First-principles data

When Co2 O5 Sr2 in Pbam is calculated with r2SCAN+U, the largest atomic moment is 2.74 μB and the magnetisation is 0.00 T. In the lab, SrCoO2.5 (Ima2) shows an ordered moment of 3.12 μB (for Co, give or take 0.13, the larger of two, on the octahedral site, at 10 K, by neutron diffraction, on a powder).